SnTi2O6 [C2], +1% biaxial strain in the (001) plane | B3LYP+D3(BJ)-ATM | calculated band gap 5.56 eV
SnS2 [I-42d, tetragonal] | HSE06@PBE | calculated band gap 2.85 eV [lab value: SnS2 (berndtite, P-3m1): band gap = 2.1 eV]
ScIn4Al3N8 [Pm, monoclinic] | HSEsol | calculated band gap 2.07 eV
ZrSi5N8 [I-4], +1.5% biaxial strain in the (001) plane | GFN1-xTB (tight binding) | calculated band gap 1.85 eV
NaLi7O4 [Cm, monoclinic], (010)-plane biaxial strain: -0.5% | HSE06@PBE | calculated band gap 6.10 eV
CsRbGa6 [Cm, monoclinic], sheared by +1.8% between the [010] and [100] axes | PBE0@PBE (remark: doubtful: the k-points may have missed a band edge, or a crossing of bands) | calculated band gap 1.09 eV
Al5PAs3Sb [Imm2, orthorhombic], (001)-plane biaxial strain: +1.2% | DFT-PBE | calculated band gap 1.10 eV
TiMoS4 [P-6m2, hexagonal], in the unit cell of WMoS4 | r2SCAN+D3(BJ) | calculated band gap 0.00 eV
Pt3Mg3SnSb [Pmm2, orthorhombic] | DFT-PBE | calculated band gap 0.00 eV
HfMoN2 [P-6m2] | LAK | calculated band gap 0.00 eV
SbNbO4 [Pnna, orthorhombic] | PBE0@PBE | calculated band gap 4.58 eV [lab value: SbNbO4 (Pna21): band gap = 3.1 eV (powder, diffuse reflectance)]
Hf4CP3 [Pmmm, orthorhombic] | DFT-PBEsol | calculated band gap 0.00 eV
LuGa2AlO6 [R3] | HSE06@PBE | calculated band gap 5.33 eV
Sc2TaNbO8 [P2] | DFT-HSE06 | calculated band gap 5.33 eV
Nb3MoN4 [Pmm2, orthorhombic], +4.5% strain applied along the [010] axis | DFT-PBE | calculated band gap 0.00 eV
NiO [P4/mmm, tetragonal], in the unit cell of SnO | DFT-r2SCAN | calculated band gap 0.00 eV [lab value: unstrained NiO (phase not stated): band gap = 4.0 eV (bulk, approximate value)]